Computed values

| formula | symmetry | system | functional | remark | result | expt. |
|---|---|---|---|---|---|---|
| Al2InGaO6 | R3 | neutral Al-on-Ga antisite, 40-atom cell | r²SCAN | - | average displacement of first-nearest-neighbor atoms away from the defect site -0.053 Å; maximum host-atom displacement 0.063 Å | - |
| InGa2AlO6 | R3 | - | AM05 | - | enthalpy of mixing ΔH_mix from the R3 end members In3AlO6 and Ga3AlO6 18.78 meV atom⁻¹ | - |
| (100)-oriented ZnSrPF surface | P4/nmm, tetragonal | 6.1 Å thick | PBE0@PBE | - | computed VBM–CBM gap 2.2 eV | - |
| TaC | P6_3mc, hexagonal | neutral C vacancy defect (Vac_C) (site 2 of 2), Ta-rich limit, 32-atom supercell | r²SCAN | doubtful: it includes the strain energy of another functional's geometry | energy of formation 1.6 eV | - |
| Nb2CuAl | Pmmm | Zn substituting for Cu, under +1% of biaxial strain in the (001) plane ({100} on the underlying tetragonal axes), 12.5% Zn | PBEsol | - | near-Fermi-level density of states (DOS, window half-width ≈ 0.4 eV) 0.635 states/eV per atom | - |
| ZnLi2Ge2O6 | P2, monoclinic | - | PBE+D3 | - | formation enthalpy -1.7 eV atom⁻¹ | - |
| hcp Cd | - | - | LDA | - | mean atomic volume 19 A^3/atom | volume = 21.59 Å³/atom (diffraction) |
| Ni8PtFe3 | Pmmm, orthorhombic | - | PBEsol | - | formation enthalpy -0.1 eV atom⁻¹ | - |
| Pb2Rh | I4/mcm, tetragonal | neutral Rh vacancy defect (Vac_Rh), Rh-rich limit, 24-atom supercell | r²SCAN | doubtful: it includes the strain energy of another functional's geometry | energy of formation 0.4 eV | - |
| Sb2Te3 | - | As substituting for Te (6-fold site) in a sheet, under -2% of biaxial strain in its plane, 3.7% As | PBE | - | distance between the outermost atomic planes 7.556 Å; mean distance between the dopant and its 6 nearest neighbours 2.982 Å; ΔA_atom/A_atom 0.000 % | - |
| (11-20)-oriented SnCdCu2 surface | P-6m2, hexagonal | 6.3 Å thick | PBE | - | average distance from each atom to its closest neighbor 2.577 Å; separation of the film's two opposite outermost atomic planes 4.168 Å; shortest interatomic distance d_min 2.473 Å | - |
| ordered Si0.5Ge0.5 | Pmna, orthorhombic | neutral Ge self-interstitial (Ge_i), -3% biaxial (001) strain, 32-atom supercell, Ge-rich conditions | optB88-vdW | doubtful: it includes the strain energy of another functional's geometry | energy of formation 4.0 eV | - |
| (100)-oriented MoNb surface | Cmmm, orthorhombic | 12.8 Å thick | PW91 | - | WF 3.8 eV | - |
| (001)-oriented ZrOS surface | P2_13, cubic | 11.4 Å thick | HSE06 | - | computed minimum direct band gap 2.951 eV | - |
| (100)-oriented NiPtSi2 surface | Pmn2_1, orthorhombic | 7.0 Å thick | PBE | - | near-Fermi-level density of states (DOS, window half-width ≈ 0.2 eV) 0.438 states/eV per atom | - |
| (010)-oriented TaZrN2 surface | C2/m, monoclinic | 4.6 Å thick | r²SCAN | doubtful: it includes the strain energy of another functional's geometry | surface formation energy 2.5 J m-2 | - |
| MgSiO3 | C2/m, monoclinic | - | PBEsol | - | a 10.69 Å; b lattice parameter 2.801 Å; lattice parameter c 6.327 Å | - |
| Al2GaPAs2 | Imm2, orthorhombic | - | PBE | - | a 4.004 Å; b lattice parameter 12.00 Å; lattice parameter c 5.655 Å; ρ_calc 3.721 g/cm3; average distance from each atom to its closest neighbor 2.418 Å; shortest interatomic distance d_min 2.384 Å | - |
| (0001)-oriented hexagonal La2O3 surface | P-3m1, trigonal | 18.1 Å thick | WC | - | E_vac − E_VBM 5.4 eV | - |
| ordered Ge0.5Si0.5O2 | C222_1, orthorhombic | - | PBE+D3(BJ) | - | formation enthalpy -2.1 eV atom⁻¹ | - |
| antifluorite Li2Se | Fm-3m | As substituting for Se, 1 in 16 | r²SCAN | - | total magnetic moment per cell 0.999 μ_B; maximum spin magnetic moment on a single atom 0.286 μ_B | - |
| SrLa | P-6m2 | (11-20) surface, 9.6 Å film | PBEsol | - | WF 2.6 eV | - |
| (11-20)-oriented ordered Hg0.4Zn0.6S surface | R3m, rhombohedral | 7.8 Å thick | PBEsol | - | average distance from each atom to its closest neighbor 2.326 Å; separation of the film's two opposite outermost atomic planes 6.816 Å; shortest interatomic distance d_min 2.233 Å | - |
| AlB4N4P | R3m, rhombohedral | - | PBE | - | a 2.823 Å; lattice parameter c 34.86 Å | - |